r2SCAN gives NaCaLaH6 [P3] (remark: without LO-TO splitting) a top optical phonon of 1148 cm⁻¹. r2SCAN gives CaCu2GaF8 [C2/m, no. 12] (remark: has imaginary modes; without LO-TO splitting) a top optical phonon of 546 cm⁻¹. r2SCAN gives Ho2CoIn8 [P4/mmm, no. 123] (remark: without LO-TO splitting) a top optical phonon of 196 cm⁻¹. r2SCAN+rVV10 gives RbYS2 [R-3m, no. 166] (remark: without LO-TO splitting) a top optical phonon of 277 cm⁻¹. r2SCAN+U predicts that Ba2FeScO6 [Fm-3m, no. 225] (remark: without LO-TO splitting) has a top optical phonon of 670 cm⁻¹. r2SCAN predicts that CsZn4(BO3)3 [P2/c, no. 13] (remark: without LO-TO splitting) has a top optical phonon of 1402 cm⁻¹. r2SCAN predicts that SrTiRuO6 [P2] (remark: has imaginary modes; without LO-TO splitting) has a top optical phonon of 731 cm⁻¹. r2SCAN+U gives 2H-BaMnO3 [P63/mmc] (remark: without LO-TO splitting) a top optical phonon of 667 cm⁻¹. When it is measured, the highest zone-centre phonon is 660 cm⁻¹ (300 K, Raman scattering). r2SCAN gives TaTeO5 [P1, no. 1] (remark: without LO-TO splitting) a top optical phonon of 923 cm⁻¹. r2SCAN+U predicts that CaNi2TeO6 [R3, no. 146] (remark: without LO-TO splitting) has a top optical phonon of 698 cm⁻¹. r2SCAN predicts that Li3RuO4 [P2/c, no. 13] (remark: without LO-TO splitting) has a top optical phonon of 742 cm⁻¹. r2SCAN+U predicts that CuNiF5 [P-1, no. 2] (remark: has imaginary modes; without LO-TO splitting) has a top optical phonon of 657 cm⁻¹. r2SCAN+rVV10 predicts that Pd(AsF6)2 [P-1, no. 2] (remark: without LO-TO splitting) has a top optical phonon of 766 cm⁻¹. r2SCAN+rVV10 predicts that HfZrSeS5 [Pm] (remark: without LO-TO splitting) has a top optical phonon of 529 cm⁻¹. r2SCAN gives MgScO(BO3) [Pnma] (remark: without LO-TO splitting) a top optical phonon of 1375 cm⁻¹. r2SCAN+rVV10 gives Mg2ZnBi2 [Ibam, no. 72] (remark: without LO-TO splitting) a top optical phonon of 196 cm⁻¹.